Within DFT (PBEsol), Au2CuSb (P4/mmm) is found to have an energy of formation of 0.06 eV/atom. SiO2 (Cc) was studied in DFT (PBEsol) (remark: doubtful), where its hole mass (harmonic mean over directions) equals 2.510 m_e. Within DFT (PBEsol), WRu5Al4 (P4/mmm) is found to have a volume of 13.5 Å³/atom. Within PET-OMAD-S (machine-learned potential), Ga3AsBi2 (P4/mmm) is found to have a shear modulus (Hill average) of 5.39 GPa, a Young's modulus (Hill average) of 15.63 GPa, an elastic constant C11 of 77.62 GPa, an elastic constant C12 of 53.42 GPa, an elastic constant C13 of 44.04 GPa and an elastic constant C33 of 55.19 GPa. Within DFT-LDA, NbSi (Amm2) is found to have a density of states within about 0.4 eV of the Fermi level of 0.489 states/eV per atom. Within HSE06 hybrid DFT, KBeP (P63/mmc) is found to have a computed band gap of 1.85 eV. HfZrSe10 (Amm2) (biaxially strained by -2.4% in the (001) plane) was studied in r2SCAN+rVV10, where its energy relative to the unstrained cell equals 12.72 meV/atom and its mean in-plane stress, positive in tension equals -3.390 GPa. Within HISS, t-HfO2 is found to have a mean electron mass of 0.82 m_e. wurtzite HgTe (P63mc) was studied in DFT (PBEsol), where its energy relative to the P63/mmc structure equals -141.4 meV/atom. Within vdW-DF-cx, PbCdSTe (R3m) (at 1 GPa) is found to have a volume of 26.4 Å³/atom. Ga4N2PAs (P3m1) (P3m1 order with 10% unlike pairs) was studied in DFT (PBEsol), where its volume equals 16.0 Å³/atom. Sc2Cu9Ga (P4/mmm) was studied in MACE-MPA-0 (machine-learned potential), where its bulk modulus equals 112 GPa. VMn2GaO6 (R3) (biaxially strained by +1.6% in the (0001) plane) was studied in DFT-LDA, where its net moment equals 1.00 μB/atom. Hf3Zr6Ti3Fe2Se4 (P31m) (at 3 GPa) was studied in HSE06 hybrid DFT, where its computed band gap equals 0.00 eV. RuGa2 (P4/mmm) was studied in OFR2, where its energy of formation equals -0.23 eV/atom. Experiment gives RuGa2 (Fddd) a formation enthalpy of -0.4249 eV/atom (powder, high-temperature direct synthesis calorimetry). C8H18As2O4 (C2/m) (at 2 GPa) was studied in HSE06+BSE, where its binding energy of the lowest direct exciton equals 3.101 eV and its energy of the lowest bright exciton equals 4.310 eV. Within r2SCAN meta-GGA, K3Tl2AuO2Te (P-4m2) is found to have an energy of formation of -0.89 eV/atom. VRuCoSi3 (Pmm2) was studied in r2SCAN meta-GGA, where its lattice constant a equals 3.774 Å, its lattice constant b equals 3.866 Å, its lattice constant c equals 5.750 Å, its density equals 5.845 g/cm³ and its mean distance to the nearest neighbour equals 2.341 Å. Within HSE06 hybrid DFT, MgVO3 (Cmcm) is found to have a largest spin moment on one atom of 1.023 μB. Y3TiO6 (R3) was studied in HSE06 hybrid DFT (remark: doubtful: it includes the strain energy of another functional's geometry), where its energy of formation equals -3.51 eV/atom. Ru2PtAl3 (P4/mmm) (at 5 GPa) was studied in DFT (PBEsol), where its density of states within about 0.2 eV of the Fermi level equals 0.479 states/eV per atom. Fe9Co2Pd (P4/mmm) was studied in DFT-LDA, where its energy of formation equals 0.07 eV/atom. Within DFT-LDA, L12 Pt3Al is found to have a density of states within about 0.2 eV of the Fermi level of 0.673 states/eV per atom and a mean Fermi velocity of 3.837 10⁵ m/s. Within OFR2, Pb3Cd3S2Se4 (P-3m1) is found to have a volume of 24.5 Å³/atom.